We ran GGA-PBEsol on Ti2Ag2NiCuZn2 (space group P-4m2) and found that its DOS within ~0.2 eV of E_F is 0.672 states/eV per atom, its G_Hill is 31.04 GPa, its E_VRH is 86.84 GPa, its elastic stiffness constant C11 is 223.4 GPa, its elastic stiffness constant C12 is 69.32 GPa and its elastic stiffness constant C13 is 137.3 GPa. When Sc5Co4Cu (space group P4/mmm) is calculated with rev-vdW-DF2, the DOS within ~0.2 eV of E_F is 0.534 states/eV per atom. When YTi5Al4 (space group P4/mmm) is calculated with GGA-PBEsol, the DOS within ~0.2 eV of E_F is 1.036 states/eV per atom, the G_Hill is 52.86 GPa, the E_VRH is 135.4 GPa, the elastic stiffness constant C11 is 172.1 GPa, the elastic stiffness constant C12 is 51.47 GPa and the elastic stiffness constant C13 is 82.76 GPa. When TiFe4Pd (space group F-43m) is calculated with r2SCAN+SOC (remark: doubtful), the DOS within ~0.2 eV of E_F is 0.775 states/eV per atom, the highest spin moment of any atom is 2.669 μB and the max. abs. orbital moment on a single atom is 0.049 μB. We ran GGA-PBEsol on Si4Ge3Sn (space group Cm) and found that its DOS within ~0.2 eV of E_F is 0.042 states/eV per atom. We ran DFT-LDA on B2 NiMn (space group Pm-3m) (+3% uniaxial strain along [111]) and found that its DOS within ~0.2 eV of E_F is 0.736 states/eV per atom, its avg. Fermi velocity v_F is 3.430 10⁵ m/s, its spin polarisation in the vicinity of the Fermi level is -65.31 %, its highest spin moment of any atom is 3.588 μB, its ΔE vs. the undeformed cell is 8.722 meV atom⁻¹ and its σ (uniaxial, tension positive) is 7.892 GPa. When A15 elemental tantalum is calculated with r2SCAN meta-GGA, the DOS within ~0.2 eV of E_F is 0.769 states/eV per atom, the G_Hill is 69.22 GPa, the E_VRH is 186.7 GPa, the elastic stiffness constant C11 is 316.5 GPa, the elastic stiffness constant C12 is 150.8 GPa and the elastic stiffness constant C44 is 61.35 GPa. In experiments on Ta (Im-3m), the shear modulus is 70 GPa and the Young's modulus is 190 GPa. When Ti2NbZn3 (space group P4/mmm) is calculated with HSE06 hybrid DFT, the DOS within ~0.2 eV of E_F is 0.656 states/eV per atom. We ran DFT-LDA on Mo3Rh (space group Pm-3n) and found that its DOS within ~0.2 eV of E_F is 1.300 states/eV per atom. We ran AM05 on TaNb2N (space group Cmmm) (on the lattice of TaCr2N) and found that its DOS within ~0.2 eV of E_F is 0.521 states/eV per atom and its avg. Fermi velocity v_F is 5.054 10⁵ m/s. We ran GGA-PBEsol on Mn2GaSi (space group P4/mmm) and found that its DOS within ~0.2 eV of E_F is 0.661 states/eV per atom, its avg. Fermi velocity v_F is 3.682 10⁵ m/s, its spin polarisation in the vicinity of the Fermi level is -47.85 %, its G_Hill is 66.35 GPa, its E_VRH is 176.4 GPa and its elastic stiffness constant C11 is 314.8 GPa. We ran HSE06 hybrid DFT on Ti2NSb (space group P6_3/mmc) and found that its DOS within ~0.2 eV of E_F is 0.349 states/eV per atom. When ZrGe (zirconium monogermanide) (space group Cmcm) (-3% biaxial strain in the (001) plane) is calculated with HSE06 hybrid DFT, the DOS within ~0.2 eV of E_F is 0.273 states/eV per atom, the avg. Fermi velocity v_F is 4.387 10⁵ m/s, the ΔE vs. the undeformed cell is 27.11 meV atom⁻¹ and the avg. in-plane stress (+ = tension) is -8.102 GPa. When Mg2Zr3Cu (space group P4/mmm) is calculated with r2SCAN meta-GGA, the DOS within ~0.2 eV of E_F is 1.057 states/eV per atom, the polarization-averaged intraband plasma energy is 4.293 eV, the ħω_p,ab is 5.070 eV, the free-carrier plasma energy in the c direction is 1.972 eV, the orientation-averaged ρλ product is 10.83 10⁻¹⁶ Ω m² and the in-plane ρλ product is 7.809 10⁻¹⁶ Ω m². When RuCuAl2 (space group Fm-3m) is calculated with DFT-LDA, the DOS within ~0.2 eV of E_F is 0.385 states/eV per atom, the avg. Fermi velocity v_F is 7.082 10⁵ m/s, the G_Hill is 57.92 GPa, the E_VRH is 157.4 GPa, the elastic stiffness constant C11 is 213.0 GPa and the elastic stiffness constant C12 is 173.0 GPa. We ran optB88-vdW on K2ZnSnSeTe3 (space group Cm) and found that its DOS within ~0.2 eV of E_F is 0.121 states/eV per atom. When SrAuBi (space group P-6m2) is calculated with HSE06 hybrid DFT, the DOS within ~0.2 eV of E_F is 0.167 states/eV per atom and the avg. Fermi velocity v_F is 4.338 10⁵ m/s. We ran AM05 on BaPt2As2 (space group I4/mmm) and found that its DOS within ~0.2 eV of E_F is 0.464 states/eV per atom. When Sn2Te2SeS (space group Pm) is calculated with r2SCAN+SOC, the DOS within ~0.2 eV of E_F is 0.180 states/eV per atom. We ran BLYP+U on Ti4C3O (space group Cmmm) and found that its DOS within ~0.2 eV of E_F is 0.355 states/eV per atom. When hcp elemental cadmium (space group P6_3/mmc) (-0.75% uniaxial strain along [11-20]) is calculated with r2SCAN meta-GGA, the DOS within ~0.2 eV of E_F is 0.257 states/eV per atom and the polarization-averaged intraband plasma energy is 7.839 eV. We ran TPSS on MnPt7 (space group Fm-3m) (remark: not the ground state) and found that its DOS within ~0.2 eV of E_F is 1.212 states/eV per atom, its spin polarisation in the vicinity of the Fermi level is 3.04 % and its highest spin moment of any atom is 4.018 μB. When La2TiTe (space group R-3m) (on the lattice of La2IrTe) is calculated with v2-sregTM, the DOS within ~0.2 eV of E_F is 1.181 states/eV per atom, the avg. Fermi velocity v_F is 2.165 10⁵ m/s, the spin polarisation in the vicinity of the Fermi level is 34.97 % and the highest spin moment of any atom is 1.357 μB. When LaPd5Al2 (space group I4/mmm) is calculated with GGA-PBEsol, the DOS within ~0.2 eV of E_F is 0.298 states/eV per atom, the G_Hill is 51.37 GPa, the E_VRH is 137.3 GPa, the elastic stiffness constant C11 is 208.7 GPa, the elastic stiffness constant C12 is 101.3 GPa and the elastic stiffness constant C13 is 112.5 GPa. We ran r2SCAN meta-GGA on SrRh2SiAs (space group I4mm) and found that its DOS within ~0.2 eV of E_F is 0.509 states/eV per atom, its polarization-averaged intraband plasma energy is 3.427 eV, its ħω_p,ab is 3.304 eV, its free-carrier plasma energy in the c direction is 3.661 eV, its orientation-averaged ρλ product is 17.93 10⁻¹⁶ Ω m² and its in-plane ρλ product is 17.40 10⁻¹⁶ Ω m². When Y2Ni2Ga (space group Immm) (-0.75% biaxial strain in the (001) plane) is calculated with r2SCAN+rVV10, the DOS within ~0.2 eV of E_F is 0.632 states/eV per atom, the ΔE vs. the undeformed cell is 0.980 meV atom⁻¹ and the avg. in-plane stress (+ = tension) is -1.162 GPa. When Ti4GeC2Sb (space group P-6m2) is calculated with WC, the DOS within ~0.2 eV of E_F is 0.566 states/eV per atom. When Hf2Mo (space group Cmcm) (+2% uniaxial strain along [010]) is calculated with HSE12, the DOS within ~0.2 eV of E_F is 0.708 states/eV per atom, the ΔE vs. the undeformed cell is 4.316 meV atom⁻¹ and the σ (uniaxial, tension positive) is 3.494 GPa. We ran DFT-LDA on rutile ruthenium oxide and found that its DOS within ~0.2 eV of E_F is 0.590 states/eV per atom, its polarization-averaged intraband plasma energy is 3.579 eV, its ħω_p,ab is 3.593 eV, its free-carrier plasma energy in the c direction is 3.552 eV, its orientation-averaged ρλ product is 11.97 10⁻¹⁶ Ω m² and its in-plane ρλ product is 12.18 10⁻¹⁶ Ω m². Measurements on it find a plasma energy of 5.22 eV (Drude term of Drude-Lorentz fit, bulk) and a plasma energy of 3.16 eV (in the basal plane, for light polarised along a, at 10 K and at room temperature, from optical reflectivity, on a single crystal). When LaYCu2Ga2 (space group P-3m1) (on the lattice of LaYCu2Si2) is calculated with r2SCAN+D3(BJ)+SOC, the DOS within ~0.2 eV of E_F is 0.810 states/eV per atom. When ZrCuSi2 (space group P4/nmm) is calculated with HSE06 hybrid DFT, the DOS within ~0.2 eV of E_F is 0.332 states/eV per atom. When TaNb6Ag (space group Pm-3) is calculated with BEEF-vdW (remark: doubtful: the average over energy may be far from the value at the Fermi level itself, and can even change the other way), the DOS within ~0.2 eV of E_F is 1.416 states/eV per atom.